DFT results

Calculations on CuNiF<sub>4</sub> (No. 109) with r2SCAN+U yield a volumetric mass density of 4.94 g/cm3.
Calculations on MgS (No. 194) with r2SCAN+rVV10 yield a volumetric mass density of 2.23 g/cm3, an E<sub>hull</sub> (compound itself excluded from the hull) of 68 meV/atom and a cohesion energy of 4.08 eV per atom. When MgS (Fm-3m) is measured, the cohesive energy is 4.04 eV per atom (with the zero-point energy taken out). When MgS (cubic, Fm-3m) is measured, the density is 2.68 g/cm³ (theoretical density).
Calculations on TlBr (No. 88) with r2SCAN+rVV10 yield a volumetric mass density of 7.32 g/cm3, an E<sub>hull</sub> (compound itself excluded from the hull) of 39 meV/atom and a cohesion energy of 2.83 eV per atom. Experimentally, TlBr (Pm-3m) has a cohesive energy of 2.4 eV per atom. Experimentally, TlBr (cubic, Pm-3m) has a density of 7.4529 g/cm³ (single crystal, 298 K).
With r²SCAN, we obtain for KN<sub>3</sub> (No. 12) a volumetric mass density of 2.01 g/cm3 and a cohesion energy of 3.97 eV per atom. In experiments on KN3 (body-centred tetragonal, I4/mcm), the density is 2.04 g/cm³.
With PBE, we obtain for Li<sub>4</sub>BN<sub>5</sub> (No. 123) a volumetric mass density of 1.43 g/cm3 and a cohesion energy of 4.45 eV per atom.
With r²SCAN, we obtain for Hf<sub>2</sub>N<sub>2</sub>Te (No. 139) a volumetric mass density of 9.92 g/cm3, an E<sub>hull</sub> (compound itself excluded from the hull) of 89 meV/atom and a cohesion energy of 6.46 eV per atom.
Calculations on BaSm2O4 (Cmcm) with r²SCAN yield a volumetric mass density of 7.04 g/cm3 and an E<sub>hull</sub> (compound itself excluded from the hull) of 43 meV/atom.
Calculations on CaPt<sub>2</sub> (No. 194) with r²SCAN yield a volumetric mass density of 12.71 g/cm3, an E<sub>hull</sub> (compound itself excluded from the hull) of 62 meV/atom, a cohesion energy of 5.44 eV per atom and a density of states at the Fermi level of 0.46 per eV per atom.
Calculations on Ca<sub>5</sub>InSi<sub>2</sub> (No. 140) with r²SCAN yield a volumetric mass density of 2.66 g/cm3 and a cohesion energy of 3.32 eV per atom.
Calculations on ScCoGa (No. 62) with r²SCAN yield a volumetric mass density of 6.06 g/cm3, an E<sub>hull</sub> (compound itself excluded from the hull) of 37 meV/atom, a cohesion energy of 4.34 eV per atom and a density of states at the Fermi level of 0.75 per eV per atom.
Calculations on Ba<sub>4</sub>Zn<sub>2</sub>Fe<sub>2</sub>O<sub>9</sub> (No. 5) with r²SCAN yield a volumetric mass density of 5.87 g/cm3, an E<sub>hull</sub> (compound itself excluded from the hull) of 35 meV/atom and a cohesion energy of 4.97 eV per atom.
With r2SCAN+rVV10, we obtain for RbNaBe<sub>2</sub>O<sub>3</sub> (No. 33) a volumetric mass density of 3.09 g/cm3, an E<sub>hull</sub> (compound itself excluded from the hull) of 24 meV/atom and a cohesion energy of 4.93 eV per atom.
Calculations on CdTe (No. 63) with PBE yield a volumetric mass density of 4.87 g/cm3, an E<sub>hull</sub> (compound itself excluded from the hull) of 128 meV/atom and a cohesion energy of 1.92 eV per atom. In experiments on CdTe (F-43m), the density is 5.86 g/cm³ (300 K) and the cohesive energy is 2.2 eV per atom.
Calculations on TiTaSi<sub>4</sub> (No. 180) with r²SCAN yield a volumetric mass density of 6.65 g/cm3, an E<sub>hull</sub> (compound itself excluded from the hull) of 1 meV/atom, a cohesion energy of 5.73 eV per atom and a density of states at the Fermi level of 0.21 per eV per atom.
With PBE, we obtain for cubic MnBa2NaH6 (Fm-3m) a volumetric mass density of 4.56 g/cm3, an E<sub>hull</sub> (compound itself excluded from the hull) of 39 meV/atom and a cohesion energy of 2.55 eV per atom.
Calculations on CsCoMnS<sub>3</sub> (No. 20) with r2SCAN+rVV10 yield a volumetric mass density of 3.83 g/cm3, an E<sub>hull</sub> (compound itself excluded from the hull) of 57 meV/atom and a cohesion energy of 4.04 eV per atom.
With r²SCAN, we obtain for LaNiBi (F-43m) a volumetric mass density of 8.96 g/cm3, an E<sub>hull</sub> (compound itself excluded from the hull) of 115 meV/atom and a cohesion energy of 4.38 eV per atom.
With r²SCAN, we obtain for rhombohedral Y<sub>2</sub>Fe<sub>17</sub> a volumetric mass density of 7.16 g/cm3, an E<sub>hull</sub> (compound itself excluded from the hull) of 11 meV/atom, a cohesion energy of 4.61 eV per atom and a density of states at the Fermi level of 0.49 per eV per atom. Experimentally, Y2Fe17 (Th2Ni17 type, P63/mmc) has a density of 7.267 g/cm³ (X-ray density).
With r²SCAN, we obtain for Mn<sub>2</sub>AlB<sub>2</sub> MAB phase (without spin polarization) a volumetric mass density of 5.96 g/cm3, a cohesion energy of 4.83 eV per atom and a density of states at the Fermi level of 0.52 per eV per atom.
With r2SCAN+rVV10, we obtain for BaCd<sub>2</sub>P<sub>2</sub> (No. 164) a volumetric mass density of 5.56 g/cm3 and a cohesion energy of 3.15 eV per atom.
Calculations on ScBO<sub>3</sub> (No. 167) with PBE yield a volumetric mass density of 4.42 g/cm3, an E<sub>hull</sub> (compound itself excluded from the hull) of 837 meV/atom and a cohesion energy of 6.12 eV per atom. Experimentally, ScBO3 (calcite type, R-3c) has a density of 3.45 g/cm³.
Calculations on SrIrP (P213) with PBE yield a volumetric mass density of 7.97 g/cm3, an E<sub>hull</sub> (compound itself excluded from the hull) of -142 meV/atom, a cohesion energy of 5.13 eV per atom and a density of states at the Fermi level of 0.23 per eV per atom.
Calculations on MgFe2F6 (Cmmm) with r2SCAN+U yield a volumetric mass density of 3.90 g/cm3 and an E<sub>hull</sub> (compound itself excluded from the hull) of 12 meV/atom.
With r²SCAN, we obtain for Cu2Mn2O5 (C2/m) a volumetric mass density of 4.36 g/cm3, an E<sub>hull</sub> (compound itself excluded from the hull) of 54 meV/atom, a cohesion energy of 4.63 eV per atom and a density of states at the Fermi level of 0.17 per eV per atom.